Calculated properties

When intermetallic Sr₅CdSn₃ (space group P6₃/mcm) is calculated with DFT-r2SCAN, the volume is 35 Å³ per atom.
When Na₅LiSi₂O₇ (space group P1̄) is calculated with DFT-HSE06, the calculated least direct gap is 5.52 eV.
When LaOI (space group R-3m) is calculated with r2SCAN+rVV10, the calculated least direct gap is 2.83 eV. When LaOI (P4/nmm) is measured, the band gap is 4.82 eV (powder, diffuse reflectance).
We ran DFT-PBE on NaAlSn2 (space group P212121) and found that its density is 4.24 g/cm³, its energy above competing phases is 4 meV/atom and its cohesive energy is 2.82 eV/atom.
We ran DFT-PBE on iron aluminum silicide (Fe₃Al₂Si₃) (space group P1̄) and found that its volume is 12 Å³ per atom. Experiment gives it a volume of 12.54 Å³/atom (293 K, diffraction).
We ran r2SCAN+U on manganese rhodium oxide (MnRhO₃) (space group R3) and found that its magnetic moment is 0.8 μB per atom.
When CeFeO₃ orthoferrite is calculated with r2SCANh, the magnetic moment is 0.0 μB per atom.
We ran DFT-r2SCAN on intermetallic Hf₂TcIr (space group Fm3̄m) and found that its volume is 17 Å³ per atom.
We ran r2SCAN+rVV10 on NaMnP (space group P4/nmm) and found that its density is 3.27 g/cm³, its energy above competing phases is -145 meV/atom and its cohesive energy is 3.41 eV/atom. Experimentally, it has a density of 3.13 g/cm³ (Cu2Sb type, measured density).
We ran r2SCAN+rVV10 on thallium scandium oxide (Tl₅ScO₄) (space group C2/c) and found that its formation energy is -1.4 eV per atom.
We ran DFT (HSE06) on KNiF2 (space group P4/mmm) (start: HSE06) and found that its band gap of the HSE06 run from which G0W0 starts is 2.48 eV.
When Y3Th2P4 (space group P-3m1) is calculated with r2SCAN+rVV10, the density is 6.33 g/cm³, the cohesive energy is 6.01 eV/atom and the states at Fermi level is 0.296 per eV per atom.
We ran r2SCAN+rVV10 on BaCdO2 (space group Pnma) and found that its magnetic moment is 0.0 μB per atom.
When potassium copper antimonide (K₂CuSb) (space group Cmcm) is calculated with DFT-PBE, the density is 3.28 g/cm³, the energy above competing phases is 1 meV/atom and the cohesive energy is 2.31 eV/atom.
We ran DFT-r2SCAN on Sr2CoB2O7 (space group P-421m) and found that its largest atomic moment is 2.96 μB, its magnetisation is 0.00 T and its lead of parallel spins over the best other order is -34 meV per magnetic atom.
We ran DFT-PBE on intermetallic MgHf₂Ta₄Rh₄ (space group R3̄m) and found that its formation energy is -0.5 eV per atom.
We ran r2SCAN+U on rubidium potassium molybdenum fluoride (Rb₂KMoF₆) (space group Fm3̄m) and found that its volume is 19 Å³ per atom. As measured, it has a volume of 17.69 Å³/atom (diffraction).
We ran r2SCAN+U+rVV10 on clinopyroxene CaCoSi₂O₆ and found that its magnetic moment is 0.0 μB per atom.
We ran r2SCAN+U fit to orders, mean field on Cs2AgFeF6 (space group Fm-3m) (transition: Néel) and found that its mean-field Néel temperature by the fit to orders is 11 K.
When uranium scandium rhodium boride (USc₂Rh₅B₂) (space group P4/mbm) is calculated with DFT-r2SCAN, the formation energy is -0.8 eV per atom.
We ran HSEsol on barium strontium cadmium phosphide (BaSrCdP₂) (space group Cmc2₁) and found that its formation energy is -1.1 eV per atom.
When Tl2FePdF6 (space group P4/mmm) is calculated with r2SCAN+U, the density is 7.44 g/cm³ and the energy above competing phases is 84 meV/atom.
When rhodium vanadium oxide (RhVO₄) (space group I4₁md) is calculated with r2SCAN+rVV10, the density is 6.00 g/cm³, the energy above competing phases is -30 meV/atom and the cohesive energy is 5.58 eV/atom.
When lithium calcium manganese hydride (LiCaMnH₈) (space group I4̄) is calculated with DFT-HSE06, the calculated least direct gap is 4.00 eV.
When tungsten nickel beryllium silicide (W₂NiBe₂Si) (space group Cmcm) is calculated with DFT-r2SCAN, the volume is 11 Å³ per atom.
We ran DFT-r2SCAN on intermetallic TaNbOs (space group I4mm) and found that its bulk modulus is 260 GPa.
We ran DFT-r2SCAN on zinc nickel sulfide (Zn₃NiS₄) (space group Pm3̄m) and found that its density is 5.07 g/cm³, its energy above competing phases is 249 meV/atom and its cohesive energy is 3.21 eV/atom.
We ran r2SCAN+rVV10 on beryllium hafnium nitride (BeHfN₂) (space group P3m1) and found that its formation energy is -1.5 eV per atom.
We ran DFT-r2SCAN on Mn2NbSn (space group Fm-3m) and found that its magnetic moment is 1.4 μB per atom.
When lanthanum titanium arsenide (La₃TiAs₅) (space group P6₃/mcm) is calculated with DFT-PBE, the magnetic moment is 0.0 μB per atom.
When β-AuSe is calculated with r2SCAN+rVV10, the volume is 23 Å³ per atom. As measured, it has a volume of 23.02 Å³/atom (diffraction).
When defect chalcopyrite HgGa₂Se₄ is calculated with DFT-HSE06, the calculated band gap is 1.9 eV. Measurements on it find a band gap of 1.95 eV (single crystal, photoelectric measurements).